Within HSE06+D3(BJ), WSTe [R3m] (-0.5% biaxial strain in the (0001) plane) is found to have a theoretical E$_g$ (direct) of 2.059 eV.
Within GW (G0W0 from r²SCAN), BaCN2 [R-3m] is found to have a theoretical E$_g$ (direct) of 5.774 eV.
Within WC, GeSi$_3$ [P3m1] (+2.4% biaxial strain in the (0001) plane) is found to have a theoretical E$_g$ (direct) of 0.241 eV.
Within evGW@r²SCAN, MgZnC$_4$N$_4$S$_4$ [I$\bar{4}$] is found to have a theoretical E$_g$ (direct) of 7.787 eV.
perovskite KTaO$_3$ was studied in rev-vdW-DF2, where its theoretical E$_g$ (direct) equals 2.751 eV. In experiments on KTaO3 (Pm-3m), the smallest direct gap is 4.35 eV (single crystal, spectroscopic ellipsometry).
Within mBEEF, Ag$_3$CuCl$_4$ [I$\bar{4}$2m] is found to have a theoretical E$_g$ (direct) of 0.937 eV.
In$_7$PAs$_6$ [R3m] (at 2 GPa) was studied in HISS+SOC, where its theoretical E$_g$ (direct) equals 0.977 eV.
Within DFT-HSE06, SrZnSi$_2$N$_4$ [I$\bar{4}$] (on the lattice of CaZnSi2N4) is found to have a theoretical E$_g$ (direct) of 3.720 eV.
Rb$_2$KTlI$_4$ [P2/m] (-2.4% uniaxial strain along [100]) was studied in rVV10, where its theoretical E$_g$ (direct) equals 3.210 eV.
CdGaSbTe [R3m] (+2.25% biaxial strain in the (0001) plane) was studied in mBJ, where its theoretical E$_g$ (direct) equals 0.371 eV.
Cu2CdSiS4 [Pmn21] (at 10 GPa) was studied in AM05, where its theoretical E$_g$ (direct) equals 1.702 eV. Measurements on Cu2CdSiS4 (Pmn21) at ambient pressure find an optical gap of 2.52 eV (at an unstated temperature, by diffuse reflectance spectroscopy).
Within GW (G0W0 from r²SCAN), Ge$_3$Se$_4$O$_2$ [P1] (-2.4% biaxial strain in the (010) plane) is found to have a theoretical E$_g$ (direct) of 2.809 eV.